DFT results

Task: estimate the r2SCAN result for YRh2Sn in P63/mmc.
Answer: cell volume per atom 19.4 Å3/atom

Q: What does r2SCAN give for TlK3Cs2F6 in C2/m?
A: The cell volume per atom is 21.9 Å3/atom.

Q: What does r2SCAN give for Mo4V2Ge3C3 in C2/c?
A: The cell volume per atom is 12.7 Å3/atom.

Task: estimate the r2SCAN result for AlGaRu4Fe2 in P4/mmm.
Answer: cell volume per atom 13.1 Å3/atom

When Cu9O2(SeO3)4Cl6 (C2/m) is measured, the volume is 16.08 Å³/atom (diffraction).
Task: estimate the r2SCAN result for Cu9O2(SeO3)4Cl6 in C2/m.
Answer: cell volume per atom 16.0 Å3/atom

Q: What does r2SCAN give for Sr2Rh2Ir in Immm?
A: The cell volume per atom is 22.4 Å3/atom.

In experiments on C2H6N8O3 (P-1), the volume is 9.79 Å³/atom (173 K, diffraction).
Task: estimate the r²SCAN+rVV10 result for C2H6N8O3 in P-1.
Answer: cell volume per atom 9.3 Å3/atom

Q: What does r²SCAN+U give for CrSc3Na3O8 in R-3m?
A: The cell volume per atom is 12.0 Å3/atom.

Task: estimate the r2SCAN result for K2B12F12 in C2/c.
Answer: cell volume per atom 12.8 Å3/atom

Q: What does r2SCAN give for Zn3Nb3N in Fd-3m?
A: The cell volume per atom is 14.0 Å3/atom.

Q: What does r2SCAN give for CuY2Si3 in Imm2?
A: The cell volume per atom is 18.6 Å3/atom.

Q: What does r2SCAN give for UNpFeIr in F-43m?
A: The cell volume per atom is 16.9 Å3/atom.